Compound	Space group	System	measured	Functional	Remark	Result
InB5N6	Amm2	-	-	SevenNet-0+D3(BJ) (machine-learned potential)	-	volume per atom 11.1 Å³/atom
Sc3Fe4Ge2Si2	#71	-	-	PBE	-	formation enthalpy -0.61 eV atom⁻¹
Zn2NiO3	#164	-	-	PBE	-	bulk modulus B 173 GPa
Li2SnO2	P-3m1	-	-	LDA	-	calculated minimum direct band gap 1.095 eV
palladium bromide (PdBr2)	-	two-dimensional structure	-	PBE	-	work function Φ 5.55 eV
NaFeO2	C2/m	-2% biaxial strain in the (001) plane	unstrained NaFeO2 (Pna21): volume 13.60 Å³/atom (diffraction)	AM05	-	volume per atom 10.2 Å³/atom
ZrTi9Ge6	Amm2	-	-	vdW-DF-cx	doubtful: it includes the strain energy of another functional's geometry	formation enthalpy -0.79 eV atom⁻¹
Ti3Hf3Al2C4	#164	-	-	rev-vdW-DF2	-	average DOS within approximately ±0.4 eV of the Fermi level 0.288 states/eV per atom
TiTaVN3	#44	-	-	r2SCAN	-	formation enthalpy -1.42 eV atom⁻¹
CoPdSi2	#4	-	-	SevenNet-0 (machine-learned potential)	-	lowest zone-center optical phonon frequency (negative if imaginary) 93.20 cm-1
InGaSbAs	P3m1	-	-	PBE+D3(BJ)	-	volume per atom 28.8 Å³/atom
sodium chloride (NaCl)	-	-	band gap 8.6 eV (298 K)	PBE0	-	calculated VBM–CBM gap 7.33 eV
KY2AgO4	#12	-2.4% biaxial strain in the (010) plane	-	PBEsol	-	strain energy 10.72 meV per atom; mean in-plane stress σ∥ (positive = tensile) -4.749 GPa
Al2B3N2P3	#8	+3% uniaxial strain along [010]	-	LDA	doubtful	strain energy 9.484 meV per atom
Cd3HgTe4	#215	-	Cd0.75Hg0.25Te (alloy, F-43m): optical gap 1.15 eV (film, electrodeposited as x = 0.72, annealed at 300 C with Hg loss, optical absorption)	HSE06@PBE	-	calculated VBM–CBM gap 1.06 eV
InSc3O6	#8	-	-	PBE	-	me* 0.70 m_0
Zn3S2Se	P3m1	-4.5% biaxial strain in the (0001) plane	-	Stillinger-Weber (force field)	-	volume per atom 19.9 Å³/atom
Ti3Nb3Al2C4	#164	+3% biaxial strain in the (10-10) plane	-	optB86b-vdW	-	average DOS within approximately ±0.4 eV of the Fermi level 0.343 states/eV per atom
KSrNbTaO6	F-43m	on the lattice of KSrNbBiO6	-	r2SCAN	-	average nearest-neighbor distance 2.251 Å; ⟨dNN⟩ (Ta site, 6-fold coordination) 2.072 Å
tin dioxide (SnO2)	#122	-	SnO2 (rutile, P42/mnm): formation enthalpy -138.8 kcal/mol	SevenNet-l3i5+D3(BJ) (machine-learned potential)	-	formation enthalpy -1.31 eV atom⁻¹
cotunnite hafnia	#62	at 3 GPa	-	PBE	-	maximum first-shell O–neighbour separation r_max 2.271 Å; ΔV/V0 -1.282 %
silica (SiO2)	#9	-	volume 14.74 Å³/atom (diffraction)	non-SCC DFTB (tight binding)	-	volume per atom 14.3 Å³/atom
WMoN2	#164	-	-	AM05	-	average DOS within approximately ±0.2 eV of the Fermi level 0.432 states/eV per atom; Fermi velocity averaged over the Fermi surface 7.447 10⁵ m/s
Ag2CuSn	#11	-	-	r2SCAN	-	distance from tin to the closest atom in its first coordination shell 2.700 Å; maximum first-shell Sn–neighbour separation r_max 3.315 Å
ScAlIn2O6	#146	-4.5% uniaxial strain along [0001]	-	PBE	-	strain energy 14.39 meV per atom; applied uniaxial stress (σ > 0 for tension) -8.697 GPa
In6Se5S	-	sheet, +1% biaxial strain in its plane	-	r2SCAN	-	calculated VBM–CBM gap 1.80 eV
Ge3SiO8	#10	-	-	PBEsol	-	reciprocal of the direction-averaged inverse hole effective mass 1.281 m_0
In4TeSeS2	-	sheet, +1% uniaxial strain in its plane, at right angles to a shortest lattice vector	-	HSE06@PBE	doubtful	ionization energy 6.30 eV
cubic calcium titanate	#221	-	CaTiO3 (Pnma): volume 11.18 Å³/atom (diffraction)	r2SCAN+rVV10	-	volume per atom 11.4 Å³/atom
inverse trirutile Cr2WO6	#136	spins ferromagnetic	Cr2WO6 (P42/mnm): ordered moment 2.14 μB (for Cr, 4.2 K)	RPBE	-	average DOS within approximately ±0.4 eV of the Fermi level 0.168 states/eV per atom; spin polarization around the Fermi energy 69.87 %; maximum atom-resolved spin moment 2.666 Bohr magnetons
zinc-blende ZnS	#216	-	highest zone-centre phonon 277 cm⁻¹ (Raman scattering at room temperature)	r2SCAN	without LO-TO splitting	ω_max(Γ) 273 cm-1
RbNiPbF7	#63	-	-	PBE+U	-	formation enthalpy -2.46 eV atom⁻¹